We ran PET-OMAD-S (machine-learned potential) on monoclinic Sn4Hg3PbSe2Te6 (space group Pm) and found that its E_form is -0.24 eV per atom. When full-Heusler MnCo2Al is calculated with DFT (PBEsol), the E_form is -0.35 eV per atom. Experiment gives MnCo2Al (alloy, Pm-3m) a formation enthalpy of -110.4 kJ/mol (298 K, high-temperature direct synthesis calorimetry). When monoclinic RhNi2Cu5 (space group C2/m) is calculated with r2SCAN meta-GGA, the E_form is 0.06 eV per atom. We ran HSE06 hybrid DFT on orthorhombic ordered Sn0.5Ge0.125Si0.375 (space group Amm2) (remark: doubtful: it includes the strain energy of another functional's geometry) and found that its E_form is 0.11 eV per atom. When CaCu2AsSb (space group P3m1) is calculated with PET-OMat-S (machine-learned potential), the E_form is -0.35 eV per atom. When HfTa3Cr4 (space group P4/mmm) is calculated with DFT (PBEsol), the E_form is 0.05 eV per atom. When HfSn2NbS8 (space group C2/m) is calculated with r2SCAN meta-GGA, the E_form is -0.93 eV per atom. When rhombohedral AgCu2In4 (space group R-3m) is calculated with HSE06 hybrid DFT, the E_form is -0.01 eV per atom. When Ba3C (space group Cmme) is calculated with r2SCAN meta-GGA, the E_form is 0.47 eV per atom. When tetragonal Ba2Ca2SbBiS (space group I4mm) is calculated with rSCAN (remark: doubtful: it includes the strain energy of another functional's geometry), the E_form is -1.57 eV per atom. When hexagonal ScAuSn (space group P63/mmc) is calculated with PET-MAD-S 1.6 (machine-learned potential), the E_form is -0.61 eV per atom. We ran AM05 on triclinic MgLiCuSnSTe3 (space group P1) (remark: doubtful: it includes the strain energy of another functional's geometry) and found that its E_form is -0.50 eV per atom.